ReInAl2 in I4/mmm by DFT-HSE06 => lowest zone-center optical phonon frequency (negative if imaginary) 62.47 1/cm
calcium fluoride in Fm-3m, CaF2-type starting structure by DFT-PBEsol => mean atomic volume 13.3 Å^3/atom; vs lab value: volume 13.59 Å³/atom (298 K, diffraction)